DFT results

With r²SCAN+D3(BJ), we obtain for a neutral Te-on-Se antisite in CdSnSeTe [R3m] (28-atom cell, from the pure elements) (remark: doubtful: it includes the strain energy of another functional's geometry) an E_f of 0.07 eV.
Calculations on V2Fe [P-3m1] with DFT-PBEsol yield an E_f of -0.20 eV per atom.
With r²SCAN+rVV10, we obtain for zirconium replacing niobium (Zr_Nb) in NbPt [P4/mmm] (substituted fraction x = 1/16) (remark: doubtful: it includes the strain energy of another functional's geometry) a substitution energy E_sub of -0.42 eV.
With DFT-HSE06, we obtain for Ge3Sb2SeTe5 [Cm] (remark: doubtful) an electronic density of states near the Fermi level (within about 0.4 eV) of 0.203 states/eV per atom.
Calculations on the neutral boron interstitial (B_i) in Sr2Ir3CuGa4 [P-4m2] (30-atom cell, μ_i = μ_i(pure element)) with DFT-PBEsol yield an E_f of 0.67 eV.
Calculations on the neutral fluorine vacancy (V_F) (site 3 of 4) in KHTeOF4 [P2_1] (32-atom cell, μ_i = μ_i(pure element)) with r²SCAN+D3(BJ) yield an E_f of 4.65 eV.
Calculations on CaCu3 [R-3m] with DFT-PBEsol yield a frequency of the lowest Γ-point optical mode (negative values denote imaginary frequencies) of 75.73 1/cm.
With optPBE-vdW, we obtain for lanthanum replacing vanadium (La_V) in AlB2-type vanadium diboride (substituted fraction x = 1/8) a substitution energy E_sub of 5.69 eV.
Calculations on lead replacing indium (Pb_In) (5-fold site) in SrMgIn3 [I-4m2] (substituted fraction x = 1/15) with vdW-DF-C09 yield an electronic density of states near the Fermi level (within about 0.4 eV) of 0.314 states/eV per atom.
With WC, we obtain for the potassium fluoride (110) surface [Pm-3m] (6.7 Å thin film) an E_surf of 0.36 J/m².
Calculations on gold replacing germanium (Au_Ge) in phenacite-type germanium(IV) nitride (substituted fraction x = 1/18) with DSH yield a calculated max. energy gap near E_F of 2.475 eV, a calculated energy gap between occupied and unoccupied states of 2.475 eV, a total magnetic moment per cell of 1 μB and a maximum local spin moment of 0.401 μB.
Calculations on the cadmium(II) oxide (10-10) surface [P6_3/m] (19.7 Å thin film) with DFT-PBEsol yield an E_surf of 0.81 J/m². As measured, CdO (Fm-3m) has a mean surface energy of 0.5 J/m² (rough surface enthalpy from heat of dissolution of powder, heat of solution calorimetry).
Calculations on the manganese monogermanide (10-10) surface [P6/mmm] (7.2 Å thin film) with r²SCAN+rVV10 yield a calculated bandgap of 0.00 eV. In experiments on bulk MnGe (P213), the band gap is 0 eV (a metal, no gap).
With r²SCAN+rVV10, we obtain for Ti4Ni2O [Fd-3m] an electronic density of states near the Fermi level (within about 0.4 eV) of 0.754 states/eV per atom, a spin polarization around the Fermi energy of 21.06 % and a maximum local spin moment of 0.450 μB.
With DFT-r2SCAN, we obtain for the NpAsTe (100) surface [P4/nmm] (8.1 Å thin film) (remark: doubtful: the cell isn't fully relaxed) a WF of 4.57 eV.
Calculations on antifluorite K2ReBr6 [Fm-3m] with PET-OMat-S (machine-learned potential) (remark: not the ground state) yield an E_f of -1.12 eV per atom. Measurements on K2ReBr6 (Fm-3m) find a formation enthalpy of -1036 kJ/mol (single crystal, 298 K).
Calculations on GaAl4PAs4 [Imm2] with DFT-PBEsol yield a directional harmonic mean hole mass ⟨1/m_h*⟩⁻¹ of 0.229 m0, an isotropic shear modulus μ (Hill approximation) of 41.54 GPa, a VRH Young's modulus of 105.0 GPa, a Poisson's ratio (Hill) of 0.264 and a Vickers hardness (empirical model) of 6.273 GPa.
With DFT-r2SCAN, we obtain for copper replacing indium (Cu_In) (site 2 of 2) in indium(III) antimonide-IV [Cmcm] (substituted fraction x = 1/12) (remark: doubtful: the cells may differ in a second way, such as a distortion that only some of them made, so their differences needn't come from the stated change) an electronic density of states near the Fermi level (within about 0.4 eV) of 0.377 states/eV per atom.
Calculations on chromium replacing vanadium (Cr_V) in ZrVN2 [I4_1/amd] (substituted fraction x = 1/8) with DFT-r2SCAN (remark: not the ground state) yield a unit-cell edge length a of 4.445 angstrom, a unit-cell edge length c of 8.782 angstrom, an average nearest-neighbor distance at the 6-coordinate dopant site of 2.160 angstrom and a change in average atomic volume of -0.119 %.
With AM05, we obtain for niobium replacing titanium (Nb_Ti) in TiTaGe [P31m] (substituted fraction x = 1/9) an electronic density of states near the Fermi level (within about 0.4 eV) of 0.815 states/eV per atom.
With r²SCAN+SOC, we obtain for the (100) surface of V8Ir [I4/mmm] (17.8 Å film) (remark: doubtful: it includes the strain energy of another functional's geometry) an E_surf of 3.13 J/m².
Calculations on a neutral selenium antisite on the tellurium site (Se_Te) in CuMnSeTe [Cm] (32 atoms per supercell) with DFT-PBEsol yield an avg. 1NN radial relaxation around the defect (+ outward, − inward) of -0.167 angstrom and a maximum host-atom displacement Δr_max of 0.222 angstrom.
With PET-MAD-S 1.6 (machine-learned potential), we obtain for LaPtPdAl2 [P4/nmm] an isotropic shear modulus μ (Hill approximation) of 18.74 GPa, a VRH Young's modulus of 52.86 GPa, an elastic tensor component C11 of 137.4 GPa, an elastic tensor component C12 of 59.87 GPa, an elastic tensor component C13 of 88.88 GPa and an elastic tensor component C33 of 138.4 GPa.
Calculations on the neutral ruthenium vacancy (V_Ru) in double perovskite Sr2GdRuO6 (40-atom cell, μ_i = μ_i(pure element)) with SevenNet-l3i5+D3(BJ) (machine-learned potential) (remark: not the ground state) yield an E_f of 8.42 eV.
Calculations on arsenic replacing selenium (As_Se) (next to 1 Cd, 1 Mg and 2 Zn) in MgCdZn2Se4 [Cm] (substituted fraction x = 1/16) with DFT-r2SCAN yield a calculated max. energy gap near E_F of 1.648 eV and a calculated energy gap between occupied and unoccupied states of 0.000 eV.
Calculations on the (100) surface of AuAg4Al [Cmmm] (7.8 Å film) with HSE03 yield an electronic density of states near the Fermi level (within about 0.2 eV) of 0.324 states/eV per atom.
Calculations on Br substituting for Se in W3Se2Te4 [P-6m2] (1 in 8) with rVV10 (remark: doubtful) yield a total magnetic moment per cell of 0.115 μB and a maximum local spin moment of 0.032 μB.
Calculations on a neutral Au vacancy (12-fold site) in Mg8Au3Bi2 [Cmmm] (26-atom cell, from the pure elements) with PET-OMAD-S (machine-learned potential) yield an E_f of 1.19 eV.
Calculations on the neutral silicon vacancy (V_Si) (site 2 of 7) in Sn2Ge3Si7 [Cm] (36 atoms per supercell) with DFT-r2SCAN yield an avg. 1NN radial relaxation around the defect (+ outward, − inward) of -0.413 angstrom and a maximum host-atom displacement Δr_max of 1.825 angstrom.
Calculations on the neutral magnesium vacancy (V_Mg) (4-fold site) in Mg2PdO4 [Imma] (56 atoms per supercell) with DFT-PBEsol (remark: doubtful: the moment doesn't fit the electron count, so bands are partly filled on this k-mesh) yield a total magnetic moment per cell of 1.629 μB and a maximum local spin moment of 0.335 μB.
Calculations on Ca6Al2O [C2/m] with HISS yield an electronic density of states near the Fermi level (within about 0.4 eV) of 0.516 states/eV per atom.
Calculations on V substituting for Au in A15 Ta3Au [Pm-3n] (1 in 8) with PET-OMat-S (machine-learned potential) yield a substitution energy E_sub of -0.30 eV.